First-principles data

Task: estimate the rVV10 result for SnGeSe3 in P21/c.
Answer: computed E_gap 0.62 eV

Q: What does HSE12 give for a (100) film of Ni2AgSn (~9 Å thick ({0001} of the parent hexagonal lattice), outermost Sn replaced by Ge)?
A: The computed E_gap is 0.00 eV.

Q: What does HSE06 give for DyFeSi in P4/nmm, No. 129?
A: The computed E_gap is 0.00 eV.

Task: estimate the HSE06 result for a (110) film of Sc2CuS (about 10 Å thick (on the ordered crystal's own axes), with Al for the outermost Sc).
Answer: computed E_gap 0.00 eV

Q: What does HSE06 give for the (110) Au2Ag8In surface in C2/m, No. 12 (slab thickness = 7.9 Å)?
A: The computed E_gap is 0.00 eV.

Q: What does GGA-PBEsol give for the (100) surface of MgLaPd2Zn in I-4m2 (6.0 Å film)?
A: The computed E_gap is 0.00 eV.

Q: What does GGA-PBEsol give for LuPtSn in P-62m, No. 189?
A: The computed E_gap is 0.00 eV.

Q: What does r2SCAN+D3(BJ) give for the (101) YPdAs2 surface in P4/nmm, No. 129 (slab thickness = 11.1 Å)?
A: The computed E_gap is 0.00 eV.

Q: What does GGA-PBEsol give for the (001) surface of rock-salt ZrN in Fm-3m (9.1 Å film)?
A: The computed E_gap is 0.00 eV.
In the lab, bulk ZrN (Fm-3m) shows a band gap of 0 eV (a metal, no gap).

Task: estimate the HSE06 result for a (110) film of LaNi3Zn2 (film thickness ~12 Å, plane indexed on the ordered lattice, Cu replacing the outermost Ni atoms).
Answer: computed E_gap 0.00 eV

Task: estimate the HSE06 result for the (100) ordered AgCl0.5Br0.5 surface in Fmm2, No. 42 (slab thickness = 11.2 Å).
Answer: computed E_gap 3.02 eV

Task: estimate the HSE06 result for the (100) surface of Mg2Cd3S5 in I-4m2 (4.1 Å film).
Answer: computed E_gap 3.50 eV

Task: estimate the r²SCAN result for the (100) Tl2TiO3 surface in Pnma, No. 62 (slab thickness = 6.3 Å) (remark: doubtful: the cells may differ in a second way, such as a distortion that only some of them made, so their differences needn't come from the stated change).
Answer: computed E_gap 3.09 eV

Task: estimate the HSE06 result for the (11-20) surface of ZnMoN2 in P63mc (4.3 Å film).
Answer: computed E_gap 0.71 eV

Task: estimate the GGA-PBEsol result for the (101) Ba4AgIn surface in P4/mmm, No. 123 (slab thickness = 7.9 Å).
Answer: computed E_gap 0.00 eV

Q: What does GGA-PBEsol give for the (010) CoFe surface in Cmme, No. 67 (slab thickness = 5.9 Å)?
A: The computed E_gap is 0.00 eV.
When bulk CoFe (phase not stated) is measured, the band gap is 0 eV (metallic, no gap).

Task: estimate the GGA-PBEsol result for YCo2Ga2 in I4/mmm, No. 139.
Answer: computed E_gap 0.00 eV

Q: What does GGA-PBEsol give for the (100) surface of Pt3In in I4/mmm (6.1 Å film)?
A: The computed E_gap is 0.00 eV.
As measured, bulk Pt3In (Cu3Au type, Pm-3m) has a band gap of 0 eV (a metal, no gap).

Q: What does r2SCAN+D3(BJ)-ATM+SOC give for cesium tribromide in R-3m, No. 166?
A: The computed E_gap is 2.36 eV.

Task: estimate the HSE06 result for MgAgInSe3 in Cm, No. 8.
Answer: computed E_gap 1.21 eV

Q: What does r²SCAN give for the (10-11) surface of alpha-Ti in P63/mmc (6.6 Å film)?
A: The computed E_gap is 0.00 eV.
Experimentally, bulk Ti (P63/mmc) has a band gap of 0 eV (a metal, no gap).

Q: What does HSE06 give for Ta2WB2 in P4/mbm, No. 127?
A: The computed E_gap is 0.00 eV.

Q: What does GGA-PBEsol give for the (101) Hf5N4 surface in I4/m, No. 87 (slab thickness = 11.5 Å)?
A: The computed E_gap is 0.00 eV.

Task: estimate the GGA-PBEsol result for the (10-10) surface of Y3Se2 in R-3c (7.9 Å film).
Answer: computed E_gap 0.00 eV

Q: What does HISS+SOC give for the (110) Cs2RbAsF6 surface in Fm-3m, No. 225 (slab thickness = 6.6 Å)?
A: The computed E_gap is 5.71 eV.

Q: What does HSEsol give for the (110) Hf2Nb2Zn surface in I4/mmm, No. 139 (slab thickness = 4.7 Å)?
A: The computed E_gap is 0.00 eV.

Task: estimate the HISS result for Zn2NI in Pnma.
Answer: computed E_gap 3.47 eV

Q: What does PBEsol+SOC give for the (010) surface of URuB4 in Cmmm (14.0 Å film)?
A: The computed E_gap is 0.00 eV.

Q: What does HISS give for the (100) surface of Ag2GaBS4 in I-4 (11.0 Å film)?
A: The computed E_gap is 2.54 eV.

Q: What does r²SCAN give for the (100) CoNi4Cu5 surface in C2/m, No. 12 (slab thickness = 6.2 Å)?
A: The computed E_gap is 0.00 eV.

Q: What does optB88-vdW give for Ga4AlP3As2 in R3m?
A: The computed E_gap is 1.11 eV.

Q: What does HSE06 give for the (100) surface of WAlO4 in Cmmm (9.5 Å film)?
A: The computed E_gap is 0.00 eV.